We ran PBEsol+D3 on AgCuSrTe2 [I-4m2] and found that its highest Γ-point phonon frequency of the simulation cell is 170.8 cm⁻¹.
When NiO [R-3m] (-3% uniaxial deformation along [1-100]) is calculated with PBEsol, the highest Γ-point phonon frequency of the simulation cell is 430.7 cm⁻¹, the largest single-site spin moment (m_max) is 1.297 Bohr magnetons, the E_strained − E_unstrained is 4.316 meV per atom and the uniaxial stress (+ tensile, − compressive) is -5.189 GPa. Measurements on unstrained NiO (rhombohedral, R-3m) find an ordered moment of 2 μB (for Ni, neutron diffraction).
When K2IClF2 [I4mm] is calculated with r²SCAN, the highest Γ-point phonon frequency of the simulation cell is 336.9 cm⁻¹.
When WVZr [Imma] is calculated with PET-OMAD-S (machine-learned potential), the highest Γ-point phonon frequency of the simulation cell is 319.1 cm⁻¹.
When vacancy-ordered double perovskite Rb2TiCl6 [Fm-3m] is calculated with PBEsol, the highest Γ-point phonon frequency of the simulation cell is 328.9 cm⁻¹.
We ran r²SCAN+D3(BJ) on BiTeBr [P21/m] and found that its highest Γ-point phonon frequency of the simulation cell is 157.4 cm⁻¹.
We ran PBEsol on cubic CaGeO3 perovskite and found that its highest Γ-point phonon frequency of the simulation cell is 872.7 cm⁻¹.
When CdO [F-43m] is calculated with r²SCAN, the highest Γ-point phonon frequency of the simulation cell is 469.2 cm⁻¹.
We ran HSE06 on PdRb2ClF2Br [Amm2] and found that its highest Γ-point phonon frequency of the simulation cell is 494.0 cm⁻¹ and its excess enthalpy over a mechanical mixture of Amm2 Rb2PdF3Br and Amm2 Rb2PdCl3Br is 10.89 meV per atom.
We ran MACE-MPA-0 (machine-learned potential) on La2CrCoO6 [R-3] and found that its highest Γ-point phonon frequency of the simulation cell is 435.6 cm⁻¹ and its excess enthalpy over a mechanical mixture of R-3c LaCoO3 and R-3c LaCrO3 is -0.654 meV per atom.
We ran HSE06 on CaCoOS [Cmc21] (+4.5% shear strain between [010] and [100]) and found that its highest Γ-point phonon frequency of the simulation cell is 654.4 cm⁻¹, its largest single-site spin moment (m_max) is 2.443 Bohr magnetons, its E_strained − E_unstrained is 4.137 meV per atom and its shear stress is 1.714 GPa. As measured, unstrained CaCoOS (P63mc) has an ordered moment of 2.72 μB (for Co, 8 K, neutron powder diffraction).
We ran r²SCAN on Ga3BP3Sb [Amm2] and found that its highest Γ-point phonon frequency of the simulation cell is 605.3 cm⁻¹.